Simulation summary

At the r2SCAN level, the (11-2) surface of monoclinic SrBiO₃ (remark: perhaps lowered by a distortion) shows a γ_surf of 0.68 J/m^2. At the r2SCAN+rVV10 level, Tl₂GeAs₂S₆ in P-3, trigonal shows a theoretical density of 5.23 g cm⁻³, an energy above the convex hull of competing phases of 31 meV atom⁻¹ and an E_coh of 3.34 eV/atom. At the r2SCAN level, trigonal K₃Na(SeO₄)₂ shows a formation energy from the elements of -1.54 eV/atom. In experiments on V9O17 (P-1), the volume is 9.96 Å³/atom (diffraction). According to r2SCAN+U, V₉O₁₇ in P-1, triclinic has a mean atomic volume of 10.0 Å³ per atom.